Computed values

RuCo2NiSi8 (ruthenium cobalt nickel silicide) (space group P2/m, no. 10), (100) biaxial strain, ε = -1.2% by GFN1-xTB (tight binding) => volume 14 Å3/atom
TiPtS4 (space group P2/m) by rev-vdW-DF2 => volume 19 Å3/atom
ZrTiO4 (space group Cmmm) by rigid-ion Morse (force field) => volume 12 Å3/atom
W2Mo2S7Se (space group P3m1), -0.5% biaxial strain in the (0001) plane by MACE-MPA-0+D3(BJ) (machine-learned potential) => volume 18 Å3/atom
MgSn3Cd2O6 (magnesium tin cadmium oxide) (space group P4mm, no. 99), under 4.5 GPa by SevenNet-l3i5+D3(BJ) (machine-learned potential) => volume 14 Å3/atom
Os3NiSb3As5 (space group Pm), -1% biaxial strain in the (001) plane by PET-OMat-S (machine-learned potential) => volume 19 Å3/atom
rutile HfO2, (001) biaxial strain, ε = +1% by DFT (PBE) => volume 13 Å3/atom; vs expt.: unstrained HfO2 (P21/c): volume = 11.53 Å³/atom (diffraction)
HfZrO4 (space group P-4m2), at 3 GPa by PET-OMat-S (machine-learned potential) => volume 11 Å3/atom
ordered Ge0.75Si0.25 (space group R-3m, no. 166) by Tersoff (force field) => volume 22 Å3/atom
InGaAsSb (space group R3m, no. 160) by PET-OMat-S (machine-learned potential) => volume 30 Å3/atom
RbPbI2Br (space group P4/mmm, no. 123), under 2 GPa by DFT (PBE) => volume 44 Å3/atom
ordered Hf0.75Ti0.25C (space group Pmmm, no. 47), (001) biaxial strain, ε = +1% by PET-OMAD-S (machine-learned potential) => volume 12 Å3/atom
Y4AlN5 (yttrium aluminum nitride) (space group R-3m, no. 166) by BLYP => volume 14 Å3/atom
Cu2FeSn intermetallic (space group Amm2, no. 38), under 6 GPa by SevenNet-0 (machine-learned potential) => volume 14 Å3/atom
KLaFeTaO6 (space group F-43m, no. 216) by PET-OMat-S (machine-learned potential) => volume 12 Å3/atom
Mo3Re7 intermetallic (space group P3m1, no. 156), under 10 GPa by SevenNet-l3i5 (machine-learned potential) => volume 15 Å3/atom
BaSrZr2O6 (barium strontium zirconium oxide) (space group P4/mmm, no. 123), (001) biaxial strain, ε = +0.75% by rigid-ion Morse (force field) => volume 15 Å3/atom
AgZn2InSe4 (space group Cm) by DFT (PBE) => volume 26 Å3/atom
MoRuNi2 intermetallic (space group Pmmm, no. 47) by MACE-MPA-0 (machine-learned potential) => volume 13 Å3/atom
ordered W0.5Mo0.5 (space group Cmmm, no. 65) by DFT (r2SCAN) => volume 16 Å3/atom
PbSi5Ge4C2 (space group Cm, no. 8), (001) biaxial strain, ε = +0.5% by PET-OMat-S (machine-learned potential) => volume 19 Å3/atom
Ge3N2 (space group R3m) by vdW-DF-C09 => volume 14 Å3/atom
TlTi5S8 (space group C2/m), -2.4% biaxial strain in the (001) plane by DFT (PBEsol) => volume 17 Å3/atom
HfTiO4 (space group Pmmn), at 5 GPa by CHGNet 0.3.0 (machine-learned potential) => volume 10 Å3/atom